crystal & symmetry & experimental value & method & result \\
\hline
intermetallic HfNb$_{5}$Pd$_{2}$ & Immm & - & WC & theoretical energy band gap 0.0 eV \\
Ba2TiTaO6 & Fm-3m & - & PET-OMAD-S (machine-learned potential) & G$_{VRH}$ 104.4 GPa; Young's modulus E in the Hill approximation 259.7 GPa; second-order elastic constant C$_{11}$ 316.4 GPa; second-order elastic constant C$_{12}$ 95.00 GPa; second-order elastic constant C$_{44}$ 100.4 GPa; Poisson's ratio from the Hill-averaged bulk and shear moduli 0.244 \\
Mg$_{3}$HgS$_{2}$Se$_{2}$ & Pmm2 & - & r2SCAN+D4 & average volume per atom 25 A^3/atom \\
intermetallic Mn$_{2}$CoGa & F-43m & a = 5.862 Å (polycrystal, powder XRD) & r²SCAN & a-axis lattice constant 5.893 angstrom; crystallographic density D$_{x}$ 7.740 g/cm^3; mean nearest-neighbor separation 2.552 angstrom; d$_{min}$(Ga–first shell) 2.552 angstrom; d$_{max}$ from Ga to its first coordination shell 2.552 angstrom \\
Hf$_{2}$TaAlC$_{4}$ (hafnium tantalum aluminum carbide) & Pmmm & - & GGA-PBEsol & resistivity ρ at 300 K 34 μΩ-cm \\
Ca$_{3}$In$_{6}$BiSb$_{2}$ (calcium indium bismuth antimonide) & C2/m & - & HISS & density of electronic states g(E) within roughly 0.4 eV on either side of the Fermi level 0.326 states/eV per atom \\
K3MgCuBiO6 & C2 & - & HSE & magnetic moment 0.1 μB/atom \\
Ni$_{2}$As (nickel arsenide) & Immm & - & LDA & ΔE$_{f}$ -0.2 eV/atom \\